crystal  symmetry  system  functional  result  observed
Fe₆Co₆PtNi  P4mm  substitutional Ru on the Co site (RuCo) (site 4 of 6), doped with 16.7% ruthenium  DFT (PBE)  lattice constant a 2.827 Å; lattice constant c 20.95 Å; mean distance from the doped site to its 13 nearest neighbours 2.735 Å; change in volume per atom 1.444 %  -
GeSi₂N₄  Pm  -  DFT (PBEsol)  lattice constant a 7.736 Å; lattice constant b 2.965 Å; lattice constant c 7.766 Å; β of the conventional cell 119.7 °  -
LiZnSb  Cmc2₁  substitutional Ga on the Zn site (GaZn), 1 out of 8  DFT (PBEsol)  lattice constant a 4.466 Å; lattice constant b 7.654 Å; lattice constant c 7.052 Å; mean distance from the doped site to its 7 nearest neighbours 2.817 Å; change in volume per atom 1.355 %  -
ZrSiS  P4/nmm  -  DFT (r2SCAN)  lattice constant a 3.548 Å; lattice constant c 8.153 Å  a = 3.544 Å (tetragonal)
CuI  P3m1  substitutional Te on the I site (TeI) (site 3 of 6), 1 out of 18  PBE+D3(BJ)  lattice constant a 4.074 Å; change in volume per atom -0.177 %  -
TaWS2Se2  P3m1  -  PBE+D3(BJ)  lattice constant a 3.290 Å; lattice constant c 12.36 Å  -
MgZn₂O₃  Cmc2₁  -  DFT (PBEsol)  lattice constant a 9.739 Å; lattice constant b 5.623 Å; lattice constant c 5.196 Å  -
D023 ZrAl₃  -  substitutional Y on the Zr site (YZr), doped with 12.5% yttrium  DFT (r2SCAN)  lattice constant a 4.018 Å; lattice constant c 17.30 Å; mean distance from the doped site to its 12 nearest neighbours 2.953 Å; change in volume per atom 1.485 %  -
HfTiSe₂Te₂  P3m1  substitutional Sb on the Te site (SbTe) (next to 3 Ti), 1 out of 8  PBE+D3(BJ)  lattice constant a 3.666 Å; lattice constant c 12.56 Å; mean distance from the doped site to its 3 nearest neighbours 2.840 Å; change in volume per atom -0.861 %  -
tetragonal PbTiO3  P4mm  In substituting for Pb, 25% In  DFT (r2SCAN)  lattice constant a 3.837 Å; lattice constant c 4.470 Å; mean distance from the doped site to its 8 nearest neighbours 2.589 Å; change in volume per atom 0.891 %  -
AuCuSn₂  P3̄m1  -  DFT (PBE)  lattice constant a 4.310 Å; lattice constant c 5.335 Å; density 9.635 g/cm³; mean distance to the nearest neighbour 2.719 Å; shortest distance between two atoms 2.667 Å  a = 4.26, c = 5.269 Å (single crystal, X-ray diffraction)
VN  P6₃/mmc  substitutional Al on the vanadium site (Al_V), 1 out of 18  DFT (PBE)  lattice constant a 2.769 Å; lattice constant c 5.253 Å; mean distance from the doped site to its 6 nearest neighbours 2.046 Å; change in volume per atom 0.434 %  -
InGaSb2  R3m  -  DFT (PBE)  lattice constant a 4.547 Å; lattice constant c 44.60 Å  -
Sb4SeTe5  C2/m  -  rev-vdW-DF2  lattice constant a 20.27 Å; lattice constant b 4.271 Å; lattice constant c 7.392 Å; density 6.294 g/cm³; mean distance to the nearest neighbour 3.030 Å; β of the conventional cell 96.94 °  -
Zr₂S₃Se  P3̄m1  -  PBE+D3(BJ)  lattice constant a 3.661 Å; lattice constant c 23.20 Å  -
AgLi₅AlSn  R3m  -  DFT (PBEsol)  lattice constant a 4.549 Å; lattice constant c 22.25 Å  -
HfTiSi₂  Pmc2₁  substitutional Ag on the Ti site (AgTi), 1 out of 8  DFT (PBE)  lattice constant a 3.718 Å; lattice constant b 5.153 Å; lattice constant c 6.810 Å; mean distance from the doped site to its 7 nearest neighbours 2.779 Å; change in volume per atom 1.010 %  -
GaAs  I4̄m2  substitutional Ge on the As site (GeAs), 25% Ge doping, +1% biaxial strain in the (001) plane  DFT (PBE)  lattice constant a 4.119 Å; mean distance from the doped site to its 4 nearest neighbours 2.493 Å  -
HfZrTiN3  P3m1  -  DFT (PBEsol)  lattice constant a 3.136 Å; lattice constant c 7.640 Å  -
SnSi7C6Ge2  Pm  -  DFT (PBEsol)  lattice constant a 5.848 Å; lattice constant b 3.232 Å; lattice constant c 11.25 Å  -
Mn₂NiAu  P4/mmm  -  DFT (PBE)  lattice constant a 2.922 Å; lattice constant c 6.788 Å; density 10.47 g/cm³; mean distance to the nearest neighbour 2.613 Å; shortest distance between two atoms 2.548 Å  -
Cs₂Nb₂I₃Br₃  Amm2  substitutional Se on the I site (SeI) (5-fold site), 1 out of 9  DFT-LDA  lattice constant a 5.811 Å; lattice constant b 7.859 Å; lattice constant c 13.91 Å; mean distance from the doped site to its 2 nearest neighbours 2.587 Å; change in volume per atom -1.914 %  -
LaCuOTe  P4/nmm  substitutional Mg on the Cu site (MgCu), doped with 12.5% magnesium  DFT (PBE)  lattice constant a 4.198 Å; lattice constant c 9.587 Å; mean distance from the doped site to its 8 nearest neighbours 2.907 Å; change in volume per atom 2.112 %  -
GaTe  -  substitutional Sb on the Te site (SbTe) in a sheet, 1 out of 18  DFT (PBE)  lattice constant a 4.154 Å; height between the outermost atoms 5.043 Å; mean distance from the doped site to its 3 nearest neighbours 2.636 Å; change in area per atom 0.956 %  -
CdSnPBi  R3m  -  DFT (PBE)  lattice constant a 4.482 Å; lattice constant c 22.41 Å; density 6.018 g/cm³; mean distance to the nearest neighbour 2.650 Å; shortest distance between two atoms 2.524 Å  -
HfZr₃O₈  P4̄2m  -  DFT (PBE)  lattice constant a 5.111 Å; lattice constant c 5.267 Å  -
InGaPAs  C222  -2.4% biaxial strain in the (110) plane, indexed on the ordered cell  DFT (PBE)  lattice constant a 5.696 Å; lattice constant b 5.966 Å; lattice constant c 11.46 Å  -
antiperovskite Sc₃InN  -  substitutional Pb on the In site (PbIn), doped with 12.5% lead  DFT (PBE)  lattice constant a 4.472 Å; mean distance from the doped site to its 12 nearest neighbours 3.181 Å; change in volume per atom 0.125 %  -
SrF2  I4/mmm  under -2.25% of biaxial strain in the (001) plane  DFT (PBEsol)  lattice constant a 3.987 Å; lattice constant c 5.864 Å  -
Sn2S3Se  P3m1  -  r2SCAN+D3(BJ)  lattice constant a 3.701 Å; lattice constant c 24.03 Å  -
Ga₈Se₅S₃  P1  substitutional Br on the S site (BrS) (site 2 of 3), 1 out of 6  PBE+D3(BJ)  lattice constant a 3.747 Å; lattice constant b 6.468 Å; lattice constant c 16.25 Å; mean distance from the doped site to its 3 nearest neighbours 2.709 Å; change in volume per atom 1.523 %  -
o-SiP  -  -  PBE+D3(BJ)  lattice constant a 3.505 Å; lattice constant b 20.38 Å; lattice constant c 13.18 Å; density 2.500 g/cm³; mean distance to the nearest neighbour 2.263 Å; mean spacing of the layers 6.589 Å  a = 3.526, b = 20.563, c = 13.666 Å (single crystal, 293 K, single-crystal X-ray diffraction, on the paper's own axes), density 2.4 g/cm³ (powder)